DFT results

LaNi4Si in Cmmm, orthorhombic by r²SCAN => mass density 7.84 g/cm3, ΔE vs. competing phases -16 meV per atom, density of states at the Fermi energy 0.64 per eV per atom
Al5As3S3 in Pmm2, orthorhombic, (132) facet by r²SCAN => surface energy per unit area 0.77 J/m^2
RaHfO3 in Pm-3m, cubic, (211) facet by r²SCAN => surface energy per unit area 1.39 J/m^2
CaMgNi4 in F-43m, cubic by r²SCAN => site magnetic moment (max.) 0.39 μB, μ_0M 0.19 T, unsigned degree of spin polarisation at E_F 46 %, energy advantage of parallel spin alignment over the best alternative arrangement 9 meV per magnetic atom
Sr2Al2O5 in Ima2, orthorhombic by r²SCAN => formation enthalpy -3.21 eV/atom
h-YInO3 by HSE => formation enthalpy -2.67 eV/atom
Li2CaGeSe4 in I-42m, tetragonal by HSE => calculated direct band gap 2.11 eV, calculated energy gap including spin-orbit interaction 2.10 eV
Sc4HfN4 in I4/m by r²SCAN => bulk modulus 179 GPa
Ba3Si2As4 in C2/c, monoclinic by r²SCAN => high-frequency dielectric constant ε_∞ (r2SCAN) 8.56
chalcopyrite CuAlS2 in I-42d, tetragonal by a learned potential, at 300 K with vibrations, on a structure that the potential relaxed and DFT didn't => mean atomic volume at T = 300 K from a machine-learned force field with lattice vibrations 18.55 Å³ per atom [lab value: volume = 18.38 Å³/atom (diffraction)]
Fe2Be in I4/mcm, tetragonal, (111) facet by r²SCAN => surface energy per unit area 2.69 J/m^2
Fe2Pt in Fd-3m, cubic, (100) facet by r²SCAN => surface energy per unit area 1.90 J/m^2
monoclinic Cu2SiS3 in Cc, monoclinic by r²SCAN => reaction energy for loss of solid sulfur 0.98 eV per S atom, weight loss as sulfur in the first decomposition step 25.5 %
CaSiO3-walstromite by HSE => calculated direct band gap 6.65 eV
NaMnIO6 in P312, trigonal by r2SCAN+U => mass density 4.46 g/cm3, ΔE vs. competing phases -39 meV per atom
Li2AgF5 in C2/c, monoclinic, (001) facet by r²SCAN (remark: perhaps lowered by a distortion) => surface energy per unit area 0.32 J/m^2
MnGa2 in P-1, triclinic, (1-11) facet by r²SCAN => surface energy per unit area 0.82 J/m^2
Co3Zn2Ge2 in R-3m, rhombohedral by r²SCAN (remark: the magnetic order is undecided) => net spin moment 0.08 μ_B/atom
Sr2O(CN2) in Pnma, (100) surface by r²SCAN => surface energy per unit area 0.55 J/m^2
SrIn2I8 in C2/m by HSE => calculated direct band gap 2.73 eV, calculated energy gap including spin-orbit interaction 2.43 eV
Ba3Fe2O6 in I4/mmm, tetragonal by r2SCANh => calculated band gap 2.70 eV
CaGa3 in Pm-3m by the RPA on formation and cohesion (on r2SCAN's orbitals) => formation energy E_f at the RPA level -0.25 eV/atom, cohesive energy E_coh from ACFDT-RPA 2.68 eV/atom
CoAlF5 in Immm by HSE => calculated band gap 5.19 eV
CaAl2O4 in P21/m by the RPA on formation and cohesion (on r2SCAN's orbitals) => cohesive energy E_coh from ACFDT-RPA 5.95 eV/atom, formation energy E_f at the RPA level -3.40 eV/atom [lab value: CaAl2O4 (P21/c): formation enthalpy = -556.18 kcal/mol, or -3.4455 eV/atom (298 K)]
LiSi2N3 in Cmc21, orthorhombic by r2SCAN+rVV10 => mass density 3.02 g/cm3, ΔE vs. competing phases -110 meV per atom, atomization energy per atom 5.65 eV/atom
4H-BaMnO3 in P63/mmc, hexagonal by DFT (HSE06) => E_g (HSE06 starting point for G₀W₀) 3.38 eV
LaMg3Ni in P21/m, monoclinic by r²SCAN => formation enthalpy -0.14 eV/atom
Na2BeSe2 in Ibam, orthorhombic by AFQMC on cohesion (against r2SCAN) => AFQMC correction to the cohesive energy 0.01 eV/atom
CaNi2Al in P63/mmc, hexagonal by r2SCAN+rVV10 => volume 17.7 Å³ per atom
orthorhombic SiAs2 in Pbam by r2SCAN+rVV10 => net spin moment 0.00 μ_B/atom
NdFeRu in Imma, (013) surface by r²SCAN => surface energy per unit area 1.51 J/m^2
AcBi3S6 in P21/m, monoclinic by r2SCAN+rVV10 => net spin moment 0.00 μ_B/atom